{"formula": "YbAl2", "sg": "Fd-3m", "xc": "r2SCAN+D3", "lattice parameter a [Å]": 7.775, "observed": "a = 7.884 Å (powder XRD)"}
{"formula": "rock-salt thorium monosulfide", "xc": "revPBE", "lattice parameter a [Å]": 5.738, "observed": "a = 5.67 Å (NaCl type)"}
{"formula": "rock-salt SrSe", "sg": "Fm-3m", "xc": "RPBE", "lattice parameter a [Å]": 6.383, "observed": "a = 6.24 Å (NaCl type)"}
{"formula": "Nd3Ni13B2 (neodymium nickel boride)", "sg": "P6/mmm", "xc": "rVV10", "lattice parameter a [Å]": 5.066, "length of lattice vector c [Å]": 10.995, "observed": "a = 5.005, c = 10.904 Å (hexagonal, X-ray diffraction)"}